Calculated properties

Task: estimate the r2SCAN result for SnGe4SiN8 (I-4, no. 82).
Answer: theoretical band gap 2.18 eV

Task: estimate the r2SCAN result for AlGaIn4Sb6 (Cm, no. 8).
Answer: energy of formation -0.23 eV/atom

Q: What does PBEsol give for a nanosheet of HfSSe?
A: The ionization energy is 5.67 eV.

Task: estimate the PBEsol result for Au3Zr5 (P4/mmm, no. 123).
Answer: energy of formation -0.46 eV/atom

Q: What does PBEsol give for Ti4AlC2Se (P-6m2)?
A: The density of states within about 0.2 eV of the Fermi level is 0.261 states/eV per atom.

Task: estimate the MACE-MPA-0 (machine-learned potential) result for Zn2Ni4HfGe (P4/mmm, no. 123) (remark: doubtful: it relaxed to a cell whose proportions differ from the given one's by over 8%).
Answer: lowest optical phonon at the zone centre (negative if imaginary) 98.50 cm⁻¹

Q: What does HSE06 give for lead metavanadate (P-31m, no. 162)?
A: The theoretical band gap is 1.25 eV.
Experiment gives PbV2O6 (Pnma) a band gap of 2.6 eV.

Q: What does PBEsol give for In3Te4 (C2/m)?
A: The density is 6.536 g/cm³, the mean distance to the nearest neighbour is 2.938 Å, the lattice constant a is 15.06 Å, the lattice constant b is 4.254 Å, the lattice constant c is 7.336 Å and the β of the conventional cell is 112.4 °.

Q: What does WC give for WAs2 (Pa-3) (remark: doubtful: it includes the strain energy of another functional's geometry)?
A: The energy of formation is 0.57 eV/atom.

Q: What does SevenNet-l3i5 (machine-learned potential) give for In2CuCe (Cmcm, no. 63) (remark: doubtful: it relaxed to a cell whose proportions differ from the given one's by over 8%)?
A: The energy of formation is -0.28 eV/atom.

Q: What does PBE0 give for Li7SbO6 (R3)?
A: The theoretical smallest direct gap is 6.465 eV.

Q: What does r2SCAN give for Sc2InGa2N5 (R3m) (at 3 GPa)?
A: The lattice constant a is 3.129 Å, the lattice constant c is 38.05 Å, the density is 6.395 g/cm³, the mean distance to the nearest neighbour is 2.190 Å, the shortest distance from Sc to its first shell of neighbours is 2.209 Å and the longest distance from Sc to its first shell of neighbours is 2.233 Å.

Q: What does r2SCAN give for PbSn3Au2Sr3 (P1, no. 1) (ordered, space group P1, 50% unlike pairs)?
A: The theoretical band gap is 0.00 eV.

Task: estimate the vdW-DF-cx result for Sn2PbCdS4 (Cmmm).
Answer: shear modulus (Hill average) 26.95 GPa, Young's modulus (Hill average) 70.95 GPa, Poisson's ratio (Hill average) 0.316, longitudinal speed of sound in a polycrystal 4.088 km/s, transverse speed of sound in a polycrystal 2.119 km/s and elastic Debye temperature 245.9 K

Q: What does TM give for B19 PtV (+2.4% strain applied along the [100] axis)?
A: The volume is 14.1 Å³/atom.
Experimentally, unstrained PtV (P4/mmm) has a volume of 14.08 Å³/atom (diffraction).

Task: estimate the PBEsol result for U2Co3Al (P63/mmc).
Answer: lattice constant a 5.054 Å, lattice constant c 7.581 Å, density 13.46 g/cm³ and mean distance to the nearest neighbour 2.512 Å
Measurements on U2Co3Al (P63/mmc) find a = 5.12, c = 7.693 Å (MgZn2 type) and a density of 12.97 g/cm³ (MgZn2 type, X-ray density).